compound & symmetry & case & functional & remark & result & lab value \\
\hline
InAlSb$_{2}$ & P$\bar{4}$m2, tetragonal & +1.6% axial strain in the [001] direction & PBEsol & - & m$_{e}$* 0.04 m₀ & - \\
Sr$_{2}$ScNbO$_{6}$ & P4/mmm, tetragonal & - & PBE & - & mean atomic volume 14 Å^3/atom & - \\
Ta$_{2}$Cr$_{3}$CN$_{4}$ & Amm2, orthorhombic & with the lattice vectors of Ta$_{2}$Nb$_{3}$CN$_{4}$ & PBEsol & - & average nearest-neighbour interatomic distance 2.172 Å; average distance from the Cr site to its 6 nearest neighbors 2.215 Å & - \\
Nb$_{2}$WCrN$_{4}$ & Pmm2, orthorhombic & - & optB88-vdW & - & total magnetic moment per atom 0.1 μ_B/atom & - \\
Sc$_{5}$In$_{2}$N$_{7}$ & R$\bar{3}$m, rhombohedral & - & PET-OMat-S (machine-learned potential) & - & mean atomic volume 12 Å^3/atom & - \\
CdHgO$_{2}$ & P4/mmm, tetragonal & - & PBEsol & - & electronic density of states near the Fermi level (within about 0.2 eV) 0.169 states/eV per atom; mean Fermi speed 3.665 10⁵ m/s & - \\
MnP-type NiSi & Pnma, orthorhombic & +2% axial strain in the [001] direction & PBE & - & mean atomic volume 12 Å^3/atom & unstrained NiSi (Pnma): volume = 12.15 Å³/atom (diffraction) \\
pyrite-type SnO$_{2}$ & - & biaxial ε$_{∥}$ = -1%, (111) plane & PBEsol & doubtful & harmonic average of the effective mass of holes over crystal directions 2.530 m₀ & - \\
TiSiO$_{4}$ & Cmmm, orthorhombic & with the lattice vectors of SnSiO$_{4}$ & rSCAN & - & calculated minimum direct band gap 1.419 eV & - \\
wurtzite BeO & - & biaxial ε$_{∥}$ = +2.4%, (10$\bar{1}$0) plane & MACE-MPA-0 (machine-learned potential) & - & mean atomic volume 7 Å^3/atom & unstrained BeO (P63mc): volume = 6.90 Å³/atom (diffraction) \\
Cu$_{2}$CoMnO$_{4}$ & I$\bar{4}$m2, tetragonal & - & PW91 & - & electronic density of states near the Fermi level (within about 0.2 eV) 0.793 states/eV per atom; near-E$_{F}$ spin polarization -23.96 %; max. atomic spin moment m$_{s}$ 3.787 Bohr magnetons & - \\
rock-salt HgTe & Fm-3m & - & r2SCAN+rVV10 & - & mean atomic volume 28 Å^3/atom & HgTe (F-43m): volume = 33.85 Å³/atom (diffraction) \\
InGa$_{2}$N$_{3}$ & P3m1, trigonal & +2.4% axial strain in the [1$\bar{1}$00] direction & HSE06@PBE & - & calculated minimum direct band gap 1.430 eV & - \\
AlB$_{3}$P$_{4}$ & Imm2, orthorhombic & - & PBE0@PBE & - & calculated band gap E$_{g}$ 1.3 eV & - \\
Mo2S3Se & P3m1 & -0.5% uniaxial strain along [11-20] & PET-MAD-S 1.6+D3(BJ) (machine-learned potential) & - & mean atomic volume 18 Å^3/atom & - \\
rock-salt FeO & - & biaxial ε$_{∥}$ = +1%, (001) plane & PW91 & - & total magnetic moment per atom 2.0 μ_B/atom & - \\
Zn$_{4}$Te$_{2}$SSe & Amm2, orthorhombic & at a pressure of 6 GPa & Stillinger-Weber (force field) & - & mean atomic volume 23 Å^3/atom & - \\
Zr2NiAuIn & Cmmm & +1.2% shear strain between [001] and [010] & PBEsol & - & electronic density of states near the Fermi level (within about 0.2 eV) 0.581 states/eV per atom; total energy per atom referenced to zero strain 0.608 meV per atom; shear stress σ$_{s}$ 0.884 GPa & - \\
FeB-type TiSi & - & - & PBEsol & - & frequency of the lowest Γ-point optical mode (negative values denote imaginary frequencies) 170.8 cm-1 & - \\
In$_{2}$NP & P$\bar{6}$m2, hexagonal & - & MACE-MPA-0+D3(BJ) (machine-learned potential) & - & mean atomic volume 20 Å^3/atom & - \\
SrCd4S5 & R-3m & - & r2SCAN & - & calculated band gap E$_{g}$ 1.4 eV & - \\
PbCdSe$_{2}$ & R$\bar{3}$m, rhombohedral & - & PBE & doubtful & static ε$_{r}$ 97 & - \\
cubic BaZrO$_{3}$ & Pm$\bar{3}$m, cubic & +2.4% axial strain in the [111] direction & LDA & - & calculated band gap E$_{g}$ 3.0 eV & unstrained BaZrO3 (Pm-3m): band gap = 4.97 eV (powder, 295 K, diffuse reflectance) \\
Sn3Si5 & Cm & - & r2SCAN+rVV10 & doubtful: it includes the strain energy of another functional's geometry & enthalpy of formation 0.2 eV per atom & - \\